Calculated properties

Crystal, Space group, Method, Cell volume per atom [Å^3/atom], experiment
Nb₃Sb₂Te₅, "I4̄3m, #217", r²SCAN, 24.2, -
Ti5Mn7, P-3m1, r²SCAN, 14.3, -
Ni₂K₃F₇, "I4/mmm, #139", r2SCAN+U, 14.1, -
Ti10Si3As3, P-62m, r²SCAN, 15.5, -
CaBeTe2, Fdd2, r²SCAN, 28.3, -
IrYGe, "Pnma, #62", r2SCAN+rVV10, 18.5, -
ZnSc₂Si₂, "C2/m, #12", r²SCAN, 17.1, -
Sc₃Se₂S, "Immm, #71", r²SCAN, 19.5, -
Al₂PbBr₈, "C2/m, #12", r2SCAN+rVV10, 34.1, -
W₂CuLaO₈, "P1̄, #2", HSE06, 13.7, volume = 13.50 Å³/atom (diffraction)
ZnHfN2, P3m1, r2SCAN+rVV10, 11.9, -
Li4Zn(PO4)2, P21/c, r2SCAN+U, 10.8, -